First-principles data

[DFT (PBE)] MnP-type RhGe: E_f = -0.5 eV/atom; vs lab value: formation enthalpy -0.5897 eV/atom (direct synthesis calorimetry)
[DFT (PBE)] BiSbSe3 in C2/m (remark: doubtful: it includes the strain energy of another functional's geometry): E_f = -0.3 eV/atom